## α-alane (aluminum trihydride)
OFR2 results
cell volume per atom: 8.2 Å³ per atom
lab value: AlH3 (Pnnm): volume = 9.52 Å³/atom (293 K, diffraction)

## cuprous azide (I4₁/a, no. 88)
PBE+D3 results
cell volume per atom: 12.9 Å³ per atom